DFT results

HSE06 run on Pr2HfS5 [Pnma] (remark: 4f levels left out) finished: computed band gap = 1.79 eV
HSE06 run on BaMo3O10 [P21/c] finished: computed band gap = 3.77 eV
r2SCAN+U run on KFeSO4F [C2/c] finished: computed band gap = 3.37 eV
HSE06 run on Ni2V3WP6O24 [P1] finished: computed band gap = 2.16 eV
HSE06 run on KZnPuCl6 [P-31c] finished: computed band gap = 3.60 eV
HSE06 run on Rb2Cr2O7 (rubidium dichromate) [P-1] finished: computed band gap = 4.20 eV
HSE06 run on FeTaO4 (iron(III) tantalate) [Cmmm] finished: computed band gap = 3.30 eV
r2SCAN+U run on UCs3F6 [C2/m] finished: computed band gap = 0.65 eV
r2SCAN+U run on PuCe3O8 [Cmmm] finished: computed band gap = 1.47 eV
r2SCAN+rVV10 run on C25H30Ag2B2F8N10O2 [P1] finished: computed band gap = 1.93 eV
HSE06 run on IrRhMg2O8 [Cmmm] finished: computed band gap = 0.48 eV
r2SCAN run on Zr3Mg4 [I4/mmm] finished: computed band gap = 0.00 eV
r2SCAN run on Ni3Yb [R-3m] finished: computed band gap = 0.00 eV
r2SCAN run on Mg2Fe3Sn [R-3m] finished: computed band gap = 0.00 eV
HSE06 run on InAu2NiO6 [C2/c] finished: computed band gap = 2.24 eV
r2SCAN run on Nb3Ti [Fm-3m] finished: computed band gap = 0.00 eV
r2SCAN run on Zn7Au2Ag2 [Imm2] finished: computed band gap = 0.00 eV
HSE06 run on GaCu3BaS4 [P3_221] finished: computed band gap = 2.36 eV [observed: band gap 2.2 eV (UV-vis diffuse reflectance)]
HSE06 run on ZnMn2S4 [Fd-3m] finished: computed band gap = 0.00 eV
HSE06 run on Tl3LaPr2Te6 [C2/m] (remark: 4f levels left out) finished: computed band gap = 1.08 eV
HSE06 run on ZnNaKS2 [C2/c] finished: computed band gap = 3.52 eV
r2SCAN run on Ga8Ir3Ho3 [Immm] (remark: 4f levels left out) finished: computed band gap = 0.00 eV
r2SCAN+rVV10 run on TlAgReCl6 [P-31c] finished: computed band gap = 1.61 eV
HSE06 run on CuDyS2 [Pnma] (remark: 4f levels left out) finished: computed band gap = 2.59 eV